Simulation summary

alpha-GeTe [R3m] / LDA / bulk modulus 47 GPa [lab value: bulk modulus = 49.9 GPa]
lanthanum gold zinc silicide La2AuZnSi2 [P-6m2] / r2SCAN / bulk modulus 86 GPa
intermetallic Mo2NiIr [Pmm2] / r2SCAN / bulk modulus 292 GPa
fluorite-type AuIn2 / MS2 / bulk modulus 77 GPa
MnCo3Ge2 [P-3m1] / r2SCAN / bulk modulus 183 GPa
hafnium cobalt germanide Hf2CoGe2 [C2/m] / r2SCAN / bulk modulus 160 GPa
YCo3GeB [P6/mmm] / r2SCAN / bulk modulus 183 GPa
lanthanum gold antimonide LaAuSb2 [P4/nmm] / LAK / bulk modulus 60 GPa
alpha-Li2O / MS2 / bulk modulus 89 GPa [lab value: bulk modulus = 75 GPa (antifluorite (alpha), powder XRD under pressure)]
Ni5SbAs [P4/mmm] / r2SCAN / bulk modulus 178 GPa
intermetallic V3Fe4Al [Pmmm] / r2SCAN / bulk modulus 94 GPa
strontium nickel iridium silicide Sr2NiIr3Si4 [P-4m2] / r2SCAN / bulk modulus 134 GPa
Cs2Na(CO3)2 [R-3m] / r2SCAN / bulk modulus 26 GPa
nickel copper silver nitride Ni2CuAgN [P4/mmm] / r2SCAN / bulk modulus 192 GPa
Y2NiP [Amm2] / r2SCAN / bulk modulus 94 GPa
lanthanum rhodium platinum silicide La2RhPt3Si4 [P-4m2] / r2SCAN / bulk modulus 152 GPa
C15 MgCu2 / MS2 / bulk modulus 103 GPa [lab value: bulk modulus = 88 GPa (single crystal, 300 K, adiabatic, from single-crystal elastic constants)]
Ni5SbP [P4/mmm] / r2SCAN / bulk modulus 193 GPa
TiCo2Al5 [I4/mmm] / r2SCAN / bulk modulus 141 GPa
magnesium cobalt iron oxide MgCoFeO4 [P4122] / r²SCAN+U / bulk modulus 194 GPa
intermetallic NiPd7 [Fm-3m] / r2SCAN / bulk modulus 181 GPa
intermetallic La3CoGa2 [C2/c] / r2SCAN / bulk modulus 56 GPa
intermetallic TiVMn2 [Fm-3m] / r2SCAN / bulk modulus 58 GPa